Nb4VRh5 in P4/mmm (+1.5% biaxial strain in the (001) plane) was studied in DFT (PBEsol), where its mean atomic volume equals 15.2 Å3/atom.

Within DFT (PBEsol), Ca2OPo in P4/nmm (remark: without LO-TO splitting) is found to have a highest phonon wavenumber at q = 0 (without LO–TO splitting) of 408 cm^-1.

tetragonal IrRh2Pt12 in #87 (pressurized to 20 GPa) was studied in SevenNet-0 (machine-learned potential), where its mean atomic volume equals 14.4 Å3/atom.

CsHAs2MoO9 in P21/c was studied in HSE06 hybrid DFT, where its E_form equals -1.54 eV/atom.

Within BLYP, 9R-barium metagermanate is found to have a hole effective mass (harmonic mean over directions) of 1.760 m_0, a Hill-averaged shear modulus GH of 55.37 GPa, a polycrystalline Young's modulus (Hill) of 138.8 GPa, a single-crystal elastic constant C11 of 187.0 GPa and a single-crystal elastic constant C12 of 60.72 GPa.

orthorhombic Ta3GeN in #63 was studied in PET-OMat-S (machine-learned potential), where its E_form equals -0.64 eV/atom.

Within DFT-LDA, tetragonal Ru5Co3PtNi in #99 (lattice fixed to that of Fe5Co3PtNi) is found to have a net magnetic moment μ of 0.29 μB/atom.

Within r2SCAN meta-GGA, rhombohedral GaAlP2 in #160 is found to have an electron effective mass of 0.35 m_0.

Within r2SCAN meta-GGA, trigonal TaWN2 in #164 is found to have a DOS near EF (about ±0.4 eV) of 0.353 states/eV per atom.

Experimentally, unstrained CsPbBr3 (Pnma) has a hole mass of 0.24 m_e (single crystal, angle-resolved photoelectron spectroscopy). CsPbBr3 in P4/mbm (-3% uniaxial strain along [001]) was studied in HSE06 hybrid DFT, where its computed min. direct gap equals 2.500 eV, its hole effective mass (harmonic mean over directions) equals 0.200 m_0, its total energy per atom referenced to zero strain equals 5.641 meV per atom and its uniaxial tensile stress (negative in compression) equals -1.389 GPa.

Within N12, NiPtIr12 in P-1 is found to have a DOS near EF (about ±0.4 eV) of 1.126 states/eV per atom.

In experiments on C3H5N9 (P-1) at ambient pressure, the volume is 9.92 Å³/atom (150 K, diffraction). triclinic C3H5N9 in #2 (pressurized to 1.5 GPa) was studied in PET-OMAD-S+D3(BJ) (machine-learned potential), where its mean atomic volume equals 8.6 Å3/atom.